First-principles data

| Compound | Space group | System | Theory | Remark | net spin moment [Bohr magnetons per atom] | measured |
|---|---|---|---|---|---|---|
| K2NiF4-type Sr2CrO4 | - | - | LDA+U | - | 0.29 | - |
| Fe2SbTe | P-6m2 | +1.6% uniaxial strain along [0001] | LDA | - | 0.57 | - |
| FeMo2 | P-3m1 | P-3m1 ordering, 50% unlike pairs | PBE | - | 0.82 | - |
| HfTa2Fe | P4/mmm | - | LDA | - | 0.10 | - |
| TiMnSi2 | Pmn2_1 | - | r2SCAN | - | 0.47 | - |
| Ca3Mn2O6 | R-3c | - | r2SCAN | - | 0.18 | - |
| HfCr3N4 | Pm-3m | - | PBEsol | not the ground state | 1.01 | - |
| TiCr2NbO8 | Cmmm | - | optB88-vdW | - | 0.42 | - |
| PbFeBO4 | Pnma | - | r2SCAN | - | 0.00 | - |
| GdCuSb2 | P4/nmm | -0.5% isotropic strain within the (100) plane | PBE | - | 1.72 | - |
| Ti3VO8 | Cm | (001)-plane biaxial strain: -3%, cell clamped out of plane | r2SCAN | - | 0.08 | - |
| CsMn2P2 | I4/mmm | - | BLYP | - | 0.72 | - |
| CuCo2O4 | R3m | - | PBEsol | - | 0.15 | - |
| WV3O8 | Pmmm | - | LAK | - | 0.35 | - |
| Ru2Co5Ni | P4/mmm | on the lattice of Fe2Co5Ni | PBEsol | - | 0.73 | - |
| Na2VAlO4 | C2/m | antiferromagnetic order between adjacent (110) planes | HSE03 | - | 0.00 | - |
| CoFe2 | Fmmm | - | r2SCAN | - | 2.43 | - |
| FeSb | Cmcm | -2.4% isotropic strain within the (001) plane | LDA | - | 0.00 | - |
| La2MoN2O2 | P-6m2 | at a pressure of 6 GPa | PBEsol | - | 0.13 | - |
| Hf2CoNi3Si4 | C222 | -2.25% biaxial strain in the (100) plane, other dimensions held | PBE | - | 0.08 | - |
| Ca2CoO2Cl2 | I4/mmm | - | PBEsol | - | 0.32 | - |
| Cu2MnSnO4 | I-42m | - | r2SCAN | - | 0.59 | - |
| Co3TlN | Pm-3m | ferromagnetically ordered | PBEsol | - | 0.52 | - |
| barium monoferrite (BaFe2S4) | - | uniaxially strained by +2% along [100] | LDA | - | 0.00 | - |
| MnFeP2S6 | - | atomically thin sheet | r2SCAN | - | 0.90 | - |
| PbMnPtO4 | Pbam | - | r2SCAN | - | 0.00 | - |
| Ni3Sn | R-3m | - | r2SCAN | - | 0.38 | - |
| Pb2FeTaO6 | P4/mmm | - | PBE | not the ground state | 0.38 | - |
| MnAu | Pm-3m | lattice parameters set to MnZn values | r2SCAN | - | 2.09 | - |
| Fe4Ta2O9 | P-3c1 | - | revPBE | - | 1.07 | - |
| Fe7PtPd6 | P4/mmm | - | PBEsol | - | 1.62 | - |
| L10 FeNi | P4/mmm | - | LDA | - | 1.60 | Fe0.5Ni0.5 (alloy, Fm-3m): saturation moment per atom 1.69 μB (experimental value quoted from Swartzendruber et al.) |